First-principles data

WC gives ordered Hf0.25Zr0.25Ti0.5Si (Pmmm, #47) an E_f of -0.6 eV atom⁻¹. Experimentally, MoO3 (Pnma) has a formation enthalpy of -745.17 kJ/mol (orthorhombic, 298.15 K, combustion calorimetry). GGA-PBEsol predicts that alpha-MoO3 (remark: doubtful: it includes the strain energy of another functional's geometry) has an E_f of -1.9 eV atom⁻¹. SevenNet-l3i5 (machine-learned potential) gives ZrSe2 (Fm-3m) an E_f of -1.1 eV atom⁻¹. LDA predicts that BaZn2PAs (P3m1, #156) has an E_f of -0.7 eV atom⁻¹. GGA-PBEsol predicts that Cr2MoO9 (P4/mmm, #123) has an E_f of -1.5 eV atom⁻¹. Experimentally, TaFe2 (P63/mmc) has a formation enthalpy of -13.8 kcal/mol (298 K). MACE-MPA-0 (machine-learned potential) predicts that TaFe2 (Fd-3m) has an E_f of -0.2 eV atom⁻¹. SCAN gives Sb3Se2S (P-3m1) (remark: doubtful: it includes the strain energy of another functional's geometry) an E_f of 0.0 eV atom⁻¹. Experiment gives BN (phase not stated) a formation enthalpy of -254.4 kJ/mol (298 K). SevenNet-l3i5 (machine-learned potential) predicts that BN (P-6m2, #187) (remark: doubtful: it includes the strain energy of another functional's geometry) has an E_f of -1.3 eV atom⁻¹. GGA-PBE gives ZrMoS4 (P3m1) (remark: doubtful: it includes the strain energy of another functional's geometry) an E_f of -1.0 eV atom⁻¹. PBE+D3(BJ) predicts that ordered WSe1.25Te0.75 (Cm, #8) has an E_f of -0.4 eV atom⁻¹. LDA predicts that Fe7Co (Cmmm) (remark: doubtful: it includes the strain energy of another functional's geometry) has an E_f of 0.1 eV atom⁻¹. r²SCAN predicts that WMoS6 (P4/mmm) (remark: doubtful: it includes the strain energy of another functional's geometry) has an E_f of 0.0 eV atom⁻¹. r2SCAN+rVV10 predicts that ordered Hg0.5Zn0.5Se0.5Te0.5 (R3m, #160) has an E_f of -0.4 eV atom⁻¹. As measured, TiRh (phase not stated) has a formation enthalpy of -143 kJ/mol (calorimetry at 1400 K, high-temperature mixing calorimetry). PET-MAD-S 1.6 (machine-learned potential) gives B2 TiRh (Pm-3m, #221) an E_f of -0.8 eV atom⁻¹. PBE+D3(BJ) predicts that BiSbSTe2 (R3m, #160) has an E_f of -0.2 eV atom⁻¹. r²SCAN predicts that La4PdCuO8 (C2/m, #12) (remark: doubtful: it includes the strain energy of another functional's geometry) has an E_f of -2.7 eV atom⁻¹. MACE-MPA-0 (machine-learned potential) predicts that ordered MgSe0.25Te0.75 (P-4m2, #115) has an E_f of -1.0 eV atom⁻¹. SevenNet-l3i5 (machine-learned potential) predicts that Pd3Pt2NiSi3 (Pm, #6) has an E_f of -0.7 eV atom⁻¹. MACE-MPA-0 (machine-learned potential) predicts that ordered Sn0.5Ge0.5S (Pmn2_1, #31) (remark: doubtful: it includes the strain energy of another functional's geometry) has an E_f of -0.3 eV atom⁻¹. GGA-PBEsol predicts that CrPdOSe (Pm, #6) (remark: doubtful: it includes the strain energy of another functional's geometry) has an E_f of -0.7 eV atom⁻¹. PET-OMat-S (machine-learned potential) predicts that FeZn5Te6 (P3m1) has an E_f of -0.3 eV atom⁻¹. LDA+SOC predicts that Pb2CGe (P3m1, #156) (remark: doubtful: it includes the strain energy of another functional's geometry) has an E_f of 1.1 eV atom⁻¹. LDA predicts that TaNb7N8 (Fmm2) has an E_f of -1.8 eV atom⁻¹. SevenNet-l3i5 (machine-learned potential) predicts that Na6CO (P-6m2, #187) has an E_f of 0.1 eV atom⁻¹. r²SCAN gives CaGa2Se4 (I-4, #82) an E_f of -1.1 eV atom⁻¹. When LiTaO3 (rhombohedral, R3c) is measured, the formation enthalpy is -2.935 eV/atom (powder, 298 K, oxide melt solution calorimetry with thermochemical cycle). LDA gives LiTaO3 (P4/mbm, #127) an E_f of -2.9 eV atom⁻¹. GGA-PBE predicts that ZnSc2O4 (Fd-3m, #227) (remark: doubtful: it includes the strain energy of another functional's geometry) has an E_f of -2.9 eV atom⁻¹. PW91 gives CdHgZnTe3 (Cm) (remark: doubtful: it includes the strain energy of another functional's geometry) an E_f of -0.4 eV atom⁻¹. MACE-MPA-0 (machine-learned potential) predicts that Mg2ScAl3O8 (R-3m, #166) has an E_f of -3.2 eV atom⁻¹. Experimentally, VB2 (P6/mmm) has a formation enthalpy of -203.8 kJ/mol (hexagonal, 298 K). RPBE predicts that AlB2-type VB2 (P6/mmm) (remark: doubtful: it includes the strain energy of another functional's geometry) has an E_f of -0.7 eV atom⁻¹. GGA-PBE gives Hf5Ni9Si4P3 (P-6, #174) an E_f of -0.8 eV atom⁻¹. GGA-PBEsol predicts that Ni2Cu3Al3 (P-6m2, #187) (remark: doubtful: it includes the strain energy of another functional's geometry) has an E_f of -0.3 eV atom⁻¹.